DFT results

Within rSCAN, an atomically thin sheet of FeMnPBr (remark: doubtful) is found to have a WF of 5.5 eV.

Within PBE+D3(BJ), 1T-SnSe₂ ((0001) in-plane biaxial strain of -3%) is found to have a strain component in the direction normal to (0001) of 2.967 %.

CuGaW₂O₈ (copper gallium tungsten oxide) in P2, No. 3 ((001) in-plane biaxial strain of -4.5%) was studied in GGA-PBE, where its electron effective mass equals 1.12 mₑ.

Zn₃Se₂S in Cmc2₁, No. 36 was studied in HSE06@PBE, where its computed minimum direct energy gap equals 2.672 eV.

Li2Pt in P63/mmc was studied in PET-OMat-S (machine-learned potential), where its average volume per atom equals 14 Å3/atom. Measurements on Li2Pt (P6/mmm) find a volume of 13.52 Å³/atom (diffraction).

Within r²SCAN, TaV intermetallic in Cmmm, No. 65 is found to have a N(E) within ~0.2 eV of E_F of 1.644 states/eV per atom and a ⟨v_F⟩ of 3.998 10⁵ m/s.

Within PBE+D3(BJ), an atomically thin sheet of PbSiAs₂ (remark: doubtful) is found to have an ionization potential of 3.8 eV.

Within GGA-PBE, SrCaO2 in R-3m is found to have an electron effective mass of 0.56 mₑ.

Cs2OsCl3Br3 in Fmm2 was studied in GGA-PBEsol, where its N(E) within ~0.2 eV of E_F equals 0.639 states/eV per atom, its electron spin polarization in an energy window around E_F equals -99.68 % and its max. atomic spin moment m_s equals 1.300 μ_B.

An atomically thin sheet of Hf₂VSnS₈ (hafnium vanadium tin sulfide) was studied in LDA, where its WF equals 6.0 eV.

Rb₄CoAuC₄ (rubidium cobalt gold carbide) in P3̄m1, No. 164 was studied in MACE-MPA-0 (machine-learned potential), where its compression modulus equals 30 GPa.

Within r²SCAN+D3(BJ), ZrHf₃S₅Se₃ in Cm, No. 8 is found to have a m_h* (harmonic average over directions) of 0.304 mₑ.